DFT-PBEsol gives Ag$_{4}$Ni (C2/m) (remark: doubtful) a degree of spin polarisation around E$_{F}$ of -6.66 % and a largest atomic spin magnetic moment of 0.076 Bohr magnetons.

AK13 predicts that Ti$_{3}$Si$_{5}$C$_{8}$ (P3m1) has an electron effective mass of 0.50 m0.

optB86b-vdW predicts that NbV$_{2}$CN$_{2}$ (Amm2) (same cell size and shape as NbMo$_{2}$CN$_{2}$) has a near-Fermi-level density of states (DOS, window half-width ≈ 0.2 eV) of 0.656 states/eV per atom.

DFT (LDA) gives Pb$_{3}$GeSn$_{2}$ (P3m1) a formation energy of 0.16 eV per atom.

DFT-PBEsol predicts that chalcopyrite zinc tin diarsenide (I$\bar{4}$2d) has a Γ-point frequency of the computational cell's topmost phonon branch of 238.6 cm-1.

DFT-PBEsol predicts that InScAu$_{2}$Si$_{2}$ (P$\bar{6}$m2) has an elastic tensor component C$_{33}$ of 145.6 GPa, an elastic tensor component C$_{44}$ of 40.65 GPa, a ν$_{H}$ of 0.302, an aggregate compressional wave velocity V$_{P}$ of 4.300 km/s, a v$_{t}$ (polycrystal) of 2.292 km/s and a θ$_{D}$ from the mean sound velocity of 291.3 K.

hybrid DFT (HSE06) predicts that FrPdH (Cmcm) has an electron effective mass of 0.54 m0.

MS-B86bl predicts that Ti$_{2}$MoAl$_{5}$ (Pmmm) has a V/N of 15.7 A^3/atom.

TM predicts that RbNaMgO2 (C2/c) (+3% biaxial strain in the (001) plane) has an E$_{strained}$ − E$_{unstrained}$ of 8.472 meV atom⁻¹ and an avg. in-plane stress (+ = tension) of 2.802 GPa.

DFT (r2SCAN) predicts that Ba$_{2}$MnZn$_{2}$As$_{2}$O$_{2}$ (I4/mmm) (under biaxial strain of +1% in the (001) plane) has a strain component in the direction normal to (001) of -0.992 %.

DFT (r2SCAN) predicts that Ag$_{2}$SnSb (R3m) has a V/N of 24.2 A^3/atom.

DFT (r2SCAN) predicts that Ta$_{2}$Nb$_{2}$CN (P3m1) has an a of 3.116 angstrom, a cell length c of 9.793 angstrom, a calculated density of 11.57 g/cm3, an average nearest-neighbor distance of 2.179 angstrom, a minimum first-shell coordination distance d$_{min}$ of C of 2.184 angstrom and a largest C–ligand distance in the first coordination shell of 2.198 angstrom.

hybrid DFT (HSE06) gives Cu$_{3}$NbS$_{2}$Te$_{2}$ (Cmm2) (same cell size and shape as Cu$_{3}$VS$_{2}$Te$_{2}$) a calculated smallest direct gap of 2.235 eV.

DFT (r2SCAN) predicts that α-ZnP2 (P43212) (+3% biaxial strain in the (001) plane) has a calculated VBM–CBM gap of 1.44 eV. As measured, unstrained ZnP2 (P41212) has a band gap of 2.22 eV (4.2 K, indirect absorption edge).

rVV10 gives LuSbI$_{6}$ (C2) (under biaxial strain of +1% in the (001) plane) a V/N of 42.1 A^3/atom.

DFT-PBEsol gives HfNbBN (R3m) a V/N of 11.8 A^3/atom.